First-principles data

Crystal, Space group, System, Theory, Cell volume per atom [Å^3/atom], measured
Cu3K3As2, "R-3m, No. 166", -, r2SCAN+rVV10, 23.8, -
shandite-type Tl2Ni3S2, -, -, DFT (PBEsol), 16.6, -
Rh2GdSi, "Pnma, No. 62", -, r2SCAN meta-GGA, 16.8, -
NiRbO2, "C2/m, No. 12", -, r2SCAN+U, 12.9, -
VKCl6, "F-43m, No. 216", -, r2SCAN+rVV10, 27.0, -
L10 CuNi, "P4/mmm, No. 123", -, r2SCAN meta-GGA, 10.9, -
KAg2P3, C2/c, -, r2SCAN+rVV10, 21.1, -
GdTe2O5Cl, "Pmma, No. 51", -, r2SCAN+rVV10, 14.2, -
MgS2O7, P21, -, r2SCAN meta-GGA, 13.4, -
Li3VO4, Pmn21, -, r2SCAN+U, 10.5, volume 10.65 Å³/atom (diffraction)
NiMnRe2Si2, "Ama2, No. 40", -, r2SCAN meta-GGA, 11.8, -
CoKO2, "P41212, No. 92", -, r2SCAN+rVV10, 14.9, CoKO2 (P4/nmm): volume 14.36 Å³/atom (diffraction)
PtCrSb, "F-43m, No. 216", -, r2SCAN meta-GGA, 19.9, -
Ba4SrTl2Bi, I4/mcm, -, r2SCAN+rVV10, 41.6, -
HgK2O2, "I4/mmm, No. 139", without spin polarization, DFT (PBE), 22.5, HgK2O2 (I4/mmm): volume 21.42 Å³/atom (diffraction)
PbI2, "I4/mmm, No. 139", -, DFT (PBE), 43.4, PbI2 (R-3m): volume 41.84 Å³/atom (diffraction)